Computed values

| crystal | symmetry | system | functional | remark | result | expt. |
|---|---|---|---|---|---|---|
| α-Na2Ti3Cl8 | - | - | HSE06 hybrid DFT | - | net magnetization 0.46 μ_B/atom | - |
| Na8Mn5O10 | Cm | - | PBE+U | - | average volume per atom 14.3 Å³ per atom | - |
| orthorhombic Cd4SeTe3 | Pmm2 | -1.5% biaxial strain in the (100) plane | DFT (PBEsol) | - | reciprocal of the direction-averaged inverse hole effective mass 0.152 mₑ; energy difference ΔE with respect to the unstrained lattice 3.481 meV atom⁻¹; average of the two in-plane principal stresses (tension taken as positive) -1.029 GPa | - |
| ZrTi2GeO8 | P2 | +3% uniaxial strain along [010] | DFT-LDA | - | average volume per atom 11.6 Å³ per atom | - |
| RhFeO3 | Pnma | - | PBE+U | - | largest local magnetic moment (spin contribution) 4.190 μB | - |
| TiWNi4 | C2/m | -1% biaxial strain in the (010) plane | DFT (PBE) | - | distance from tungsten to the furthest atom in its first coordination sphere 2.784 Å; relative change in the (010) interplanar spacing 1.301 % | - |
| orthorhombic SnGe2O6 | C222 | - | DFT (PBE) | doubtful | reciprocal of the direction-averaged inverse hole effective mass 3.730 mₑ | - |
| trigonal WSeTe | P-3m1 | - | DFT-LDA | - | average volume per atom 21.7 Å³ per atom | - |
| trigonal Zr2WMoS8 | P3m1 | at 2 GPa | GFN1-xTB (tight binding) | doubtful: it relaxed to a cell whose proportions differ from the given one's by over 8% | calculated direct band gap 0.429 eV | - |
| boron nitride | - | atomically thin sheet | WC | - | calculated Eg 4.66 eV | - |
| trigonal Cd2Zn2S3Se | P3m1 | - | HSE06@PBE | - | calculated direct band gap 2.026 eV | - |
| hexagonal TaCu5 | P6_322 | - | EAM (force field) | - | average volume per atom 12.3 Å³ per atom | - |
| rhombohedral CuRu3 | R-3m | - | DFT (PBEsol) | - | formation energy per atom 0.19 eV atom⁻¹ | - |
| monoclinic SnSi3O8 | C2/m | -1% uniaxial strain along [010] | DFT (PBEsol) | - | energy difference ΔE with respect to the unstrained lattice 1.460 meV atom⁻¹; uniaxial stress σ (positive in tension) -5.072 GPa | - |
| tetragonal Al4PSb3 | P-4m2 | +4.5% shear strain between [001] and [110] | HSE06@PBE | - | calculated Eg 1.27 eV | - |
| rhombohedral BiSbTe3 | R3m | at 4 GPa | rev-vdW-DF2 | - | calculated Eg 0.00 eV | - |
| Sr2NbSnO6 | P4/mmm | - | SevenNet-0 (machine-learned potential) | - | compression modulus 140 GPa | - |
| trigonal MoReS3Te | P3m1 | - | PBE+D3(BJ) | - | average volume per atom 19.1 Å³ per atom | - |
| trigonal TiWAl10 | P312 | - | EAM (force field) | - | minimum optical phonon frequency ω_min at the Γ point (imaginary modes negative) 52.52 cm^-1 | - |
| SnCdSe2 | - | atomically thin sheet, +3% uniaxial strain along a shortest lattice vector, other dimensions held | DFT (PBE) | - | me* 0.35 mₑ | - |
| orthorhombic lanthanum aluminate | Imma | - | DFT (PBE) | - | calculated direct band gap 3.894 eV | LaAlO3 (R-3c): band gap 5.6 eV (single crystal, optical measurement) |
| tetragonal Fe3Co3Ni4 | P4mm | +2% uniaxial strain along [001] | MEAM (force field) | - | average volume per atom 11.4 Å³ per atom | - |
| tetragonal FeMnNiPt | P4/mmm | - | MACE-MPA-0 (machine-learned potential) | - | G_Hill 90.04 GPa; VRH Young's modulus 233.0 GPa; elastic constant C11 260.1 GPa; elastic constant C12 111.5 GPa; elastic constant C13 169.3 GPa; elastic constant C33 312.6 GPa | - |
| orthorhombic TaCl2I2 | Immm | +4.5% shear strain between [010] and [100] | rev-vdW-DF2 | - | calculated direct band gap 1.014 eV | - |
| rhombohedral In3Ga4Sb7 | R3m | - | PET-OMAD-S (machine-learned potential) | - | elastic constant C44 19.83 GPa | - |
| trigonal In3As2Sb | P3m1 | +1.5% uniaxial strain along [11-20], other dimensions held | DFT (PBEsol) | - | energy difference ΔE with respect to the unstrained lattice 1.577 meV atom⁻¹; uniaxial stress σ (positive in tension) 1.186 GPa | - |
| Hf3ZrO8 | P1 | - | DFT (PBE) | - | average volume per atom 11.8 Å³ per atom | - |
| CdZnSSe | P3m1 | - | GW (G₀W₀@LDA) | - | calculated direct band gap 1.220 eV | Cd0.5Zn0.5S0.5Se0.5 (wurtzite, P63mc): band gap 2.45 eV (film, 300 K, optical transmission) |
| ZnSnO2 | - | atomically thin sheet | MACE-MPA-0 (machine-learned potential) | - | formation energy per atom -1.25 eV atom⁻¹ | - |
| beta-silicon nitride | P6_3/m | +1% biaxial strain in the (0001) plane | PBEsol+D3(BJ) | - | energy difference ΔE with respect to the unstrained lattice 3.566 meV atom⁻¹; average of the two in-plane principal stresses (tension taken as positive) 5.390 GPa | - |
| LiTaO3 | Amm2 | - | DFT (PBE) | without LO-TO splitting | maximum zone-center phonon frequency (no LO-TO splitting) 679 cm^-1 | - |
| alpha-quartz silica | - | -2.4% uniaxial strain along [0001] | DFT (PBE) | - | minimum optical phonon frequency ω_min at the Γ point (imaginary modes negative) 115.7 cm^-1; average high-frequency dielectric constant 2.440 | unstrained SiO2 (α-quartz, P3121): electronic permittivity 2.4 |